First-principles data

SevenNet-0 (machine-learned potential) run on Pt2Ti2GeSi [R3m], V(Ti)^{×} defect (site 1 of 2), supercell size: 24 atoms, reference: pure elements finished: defect formation energy = 2.05 eV
DFT-PBEsol run on Ti [Im-3m] finished: calculated band gap = 0.00 eV [measured: band gap = 0 eV (β (bcc), metallic, no gap)]
LAK run on Al2GeSiO7 [Cm] (remark: doubtful: it includes the strain energy of another functional's geometry) finished: energy of formation = -2.83 eV per atom
PBE0 run on InAlSc4YN7 [Cm] finished: calculated band gap = 2.42 eV
DFT (LDA) run on Ta4C3P [Pm-3m] (remark: doubtful: the cell and its end members may not have kept one structure) finished: energy of mixing from TaC and TaP in the Fm-3m structure = 295.4 meV/atom
AM05 run on Na4SeSO8 [F222], Cl substituting for O (4-fold site), 1 in 16 finished: net spin moment of the cell = 1 μB, largest spin moment on one atom = 0.196 μB
DFT-r2SCAN run on β-Sn3N4(0001) slab [P63/m], t_film = 8.6 Å finished: surface energy = 1.84 J/m²
HSE06@PBE run on Al2GaInN4(010) slab [Cm], t_film = 4.8 Å finished: ionization potential = 6.12 eV
PBE+D3(BJ) run on BaCa2F6 [C2/m] finished: volume = 15.8 Å³ per atom
DFT-r2SCAN run on TiTaB4 [P6/mmm], V(Ti)^{×} defect, 24 atoms/cell finished: density of states within about 0.4 eV of the Fermi level = 0.150 states/eV per atom
vdW-DF-C09 run on Sc2BC2, (110) thin film, ~9 Å thick, outermost Sc replaced by Li finished: density of states within about 0.2 eV of the Fermi level = 0.366 states/eV per atom
optB88-vdW run on WHf3Se8 [Pmm2], S substituting for Se (site 2 of 4), 1 in 16 (remark: doubtful: it includes the strain energy of another functional's geometry) finished: substitution energy = -0.68 eV
DFT-PBE run on WTa2CN2(010) slab [Amm2], t_film = 4.6 Å finished: density of states within about 0.2 eV of the Fermi level = 0.980 states/eV per atom
DFT-r2SCAN run on GaCuSiO4 [Cc], Pb(Cu) defect, 1-in-6 replacement finished: substitution energy = 0.40 eV
PBE+D3(BJ) run on PtSnS2Se2 [P3m1], Sb(Sn) defect, 1-in-4 replacement (remark: doubtful: the moment doesn't fit the electron count, so bands are partly filled on this k-mesh) finished: net spin moment of the cell = 0.555 μB, largest spin moment on one atom = 0.073 μB
DFT-r2SCAN run on In3Sc5N8 [Cmm2] (remark: doubtful: it includes the strain energy of another functional's geometry) finished: energy of formation = -1.33 eV per atom
PET-MAD-S 1.6 (machine-learned potential) run on Sn3Ge2 [P4/mbm] finished: volume = 24.1 Å³ per atom
r2SCAN+rVV10 run on GeSc2SeTe3(010) slab [Imm2], t_film = 14.5 Å finished: electron affinity = 4.19 eV
RPBE run on B27 TiSi(001) slab, t_film = 5.0 Å finished: work function = 3.96 eV
HSE06@PBE run on NbNO(110) slab [I41md], t_film = 5.6 Å finished: electron affinity = 3.80 eV
DFT-PBEsol run on GeSiO4 [C2], Al(Si) defect, dopant: Al, 12.5% finished: net spin moment of the cell = 1 μB, largest spin moment on one atom = 0.175 μB
DFT-PBEsol run on LuYO3(11-20) slab [P3m1], t_film = 5.4 Å finished: electron affinity = 1.63 eV
DFT-r2SCAN run on AlGaIn2Sb4 [P-4m2] finished: lattice constant a = 4.493 Å, lattice constant c = 12.72 Å
DFT-PBE run on NbVO4 [Cmmm] finished: density of states within about 0.4 eV of the Fermi level = 0.532 states/eV per atom, spin polarisation near the Fermi level = 82.29 %, largest spin moment on one atom = 1.295 μB
DFT-PBEsol run on In4GaSbAs4 [Imm2] finished: energy of mixing from In4GaSb5 and In4GaAs5 in the Imm2 structure = 1.865 meV/atom
DFT-r2SCAN run on GaAl2B2N5 [R3m], Cd substituting for Ga, 1 in 4 finished: calculated widest gap near the Fermi level = 2.688 eV, calculated gap between filled and empty levels = 0.000 eV
DFT-r2SCAN run on Al4In2P3As3 [Cm], V(As)^{×} defect (next to 3 Al and 1 In), supercell size: 36 atoms, reference: pure elements finished: defect formation energy = 4.13 eV
r2SCAN+rVV10 run on InTe [C2/m], (110) surface, 8.3 Å film finished: electron affinity = 4.76 eV
PBE+D3(BJ) run on BiSbSeTe2 [C2/m] finished: volume = 30.7 Å³ per atom
DFT (LDA) run on Ni(111) slab, t_film = 10.2 Å finished: net moment = 0.64 μB per atom
PBEsol+U run on ZnFe2HfO6 [R3], neutral Zn vacancy, 40-atom cell finished: net spin moment of the cell = 2 μB, largest spin moment on one atom = 4.127 μB
PBE+D3(BJ) run on MgSiN2 [R3m] finished: calculated smallest direct gap = 1.511 eV [measured: MgSiN2 (Pna21): smallest direct gap = 6.35 eV (film, optical transmittance)]